DFT results

Q: What does DFT-PBE give for Heusler LuCu2In [#225]?
A: The theoretical density is 9.748 g cm⁻³, the average nearest-neighbor distance ⟨d_NN⟩ is 2.846 Å, the cell parameter a is 6.574 Å and the average Cu-site bond length (8 nearest neighbors) is 2.846 Å.
Experimentally, it has a = 6.509 Å (diffraction).

Q: What does DFT-PBE give for rock-salt aluminum phosphide [#225]?
A: The theoretical density is 2.943 g cm⁻³, the average nearest-neighbor distance ⟨d_NN⟩ is 2.538 Å, the cell parameter a is 5.076 Å and the average P-site bond length (6 nearest neighbors) is 2.538 Å.
As measured, AlP (zincblende, F-43m) has a density of 2.401 g/cm³.

Task: estimate the DFT-PBEsol result for SrCaFeTaO6 [#216].
Answer: theoretical density 6.286 g cm⁻³, average nearest-neighbor distance ⟨d_NN⟩ 2.129 Å, cell parameter a 7.865 Å and average Ta-site bond length (6 nearest neighbors) 1.967 Å

Task: estimate the DFT-PBE result for corundum-type titanium(III) oxide.
Answer: theoretical density 4.525 g cm⁻³, average nearest-neighbor distance ⟨d_NN⟩ 2.022 Å, cell parameter a 5.105 Å, c-axis length 14.02 Å and average Ti-site bond length (6 nearest neighbors) 2.052 Å
In experiments on Ti2O3 (R-3c), the density is 4.49 g/cm³ (corundum) and a = 5.149, c = 13.642 Å (corundum, 298 K).